| Compound | Symmetry | Case | Functional | Remark | Result | observed |
|---|---|---|---|---|---|---|
| SiC | P-6m2 | - | DFT (PBE) | doubtful: it includes the strain energy of another functional's geometry | ΔE (vs. R3m phase) 1309 meV per atom | - |
| NbRh₃ | #221 | at p = 7.5 GPa | DFT-LDA | - | density of electronic states g(E) within roughly 0.2 eV on either side of the Fermi level 0.531 states/eV per atom; average electron speed at the Fermi level 5.527 10⁵ m/s | - |
| FeCo6Pt | P4/mmm | +1.5% biaxial strain in the (110) plane, other dimensions held | DFT (PBE) | - | density of electronic states g(E) within roughly 0.2 eV on either side of the Fermi level 1.157 states/eV per atom; spin polarization P close to the Fermi level -70.76 %; largest local spin magnetic moment μ_spin 2.607 μB | - |
| NaCuInS3 | Imm2 | - | DFT (PBE) | - | V/N 20.3 Å^3/atom | - |
| Cs3RbLi2In2F12 | R3m | - | DFT (PBEsol) | - | CBM effective mass 0.65 m₀ | - |
| SnHfS₄ | #65 | - | r2SCAN meta-GGA | doubtful: it includes the strain energy of another functional's geometry | ΔE_f -1.03 eV/atom | - |
| C15 ZrW₂ | - | biaxial ε_∥ = +2.25%, (001) plane | DFT (PBE) | - | D_calc 13.34 g cm⁻³; mean nearest-neighbour (NN) spacing 2.844 Å; minimum first-shell coordination distance d_min of W 2.704 Å; maximum distance from W to its first-shell neighbors 2.765 Å; ε_zz (z normal to the (001) plane) -2.318 % | unstrained ZrW2 (Cu2Mg type, Fd-3m): density 14.31 g/cm³ |
| GeSi2 | P-3m1 | -2.4% uniaxial strain along [1-100] | PET-MAD-S 1.6 (machine-learned potential) | - | lowest optical phonon frequency at Γ (imaginary shown as negative) 76.63 cm-1 | - |
| Hf₂MoCN₂ | #164 | - | SevenNet-0 (machine-learned potential) | - | C44 105.6 GPa; Poisson's ratio (Voigt–Reuss–Hill average) 0.384; longitudinal sound speed in the polycrystalline material 5.685 km s⁻¹; polycrystalline shear wave velocity 2.468 km s⁻¹; elastic-constant Debye temperature T_D 368.7 K | - |
| Sr₂ZrRuO₆ | #87 | ε_[001] = +1.6%, uniaxial | DFT (PBEsol) | - | mean transverse normal strain -0.429 % | - |
| Al₈C₃N₄ | #166 | at p = 10 GPa | DFT (PBE) | - | V/N 10.7 Å^3/atom | Al8C3N4 (R-3m) at ambient pressure: volume 10.93 Å³/atom (diffraction) |
| MnZn₄S₅ | #156 | - | DFT (PBEsol) | - | CBM effective mass 2.74 m₀ | - |